Calculated properties

YMgCo2Ni2 (space group Imm2) was studied in r²SCAN, where its shear modulus G equals 49 GPa and its elastic modulus equals 129 GPa. Within r²SCAN, B2 MnZn (space group Pm-3m) is found to have a shear modulus G of 37 GPa and an elastic modulus of 99 GPa. Within r2SCAN+rVV10, CdMnTe$_{2}$(0001) surface (space group R3m) (remark: may be polar) is found to have a specific surface energy of 0.66 J/m². Within r²SCAN, ScFe6Ge4 (space group R-3m) is found to have a mass density of 7.44 g/cm^3, an atomization energy per atom of 4.55 eV per atom and a density of states at the Fermi energy of 0.261 per eV per atom. Within AFQMC on the volume (with the RPA's size correction), wurtzite-derived Zn$_{3}$MoN$_{4}$ is found to have an AFQMC bulk modulus of 152.3 GPa, an AFQMC atomic volume of 12.30 Å³ per atom and a volume correction ΔV/V from AFQMC of 1.7 %. As measured, it has a volume of 12.33 Å³/atom (295 K, diffraction). HgAs$_{2}$O$_{6}$ (space group P$\bar{3}$1m) was studied in r²SCAN, where its E$_{form}$ equals -1.14 eV per atom. Within r²SCAN, NaRhTe$_{2}$(10$\bar{1}$2) surface (space group P$\bar{3}$m1) is found to have a specific surface energy of 0.44 J/m². Within r²SCAN, LuNiC$_{2}$(021) surface (space group Cm) (no spin) is found to have a specific surface energy of 1.63 J/m². Within BEEF-vdW, MoFeP (space group Pnma) is found to have an E$_{form}$ of -0.55 eV per atom. HfNb3 (space group Immm) was studied in r²SCAN, where its E$_{form}$ equals 0.04 eV per atom. Within HSE06, BaAl$_{2}$SiS$_{6}$ (space group P1) is found to have an E$_{form}$ of -1.38 eV per atom. ilmenite CdSnO$_{3}$ (space group R$\bar{3}$) was studied in HSE06, where its calculated direct gap E$_{g}$^dir equals 2.87 eV. As measured, it has a band gap of 3.07 eV (ilmenite).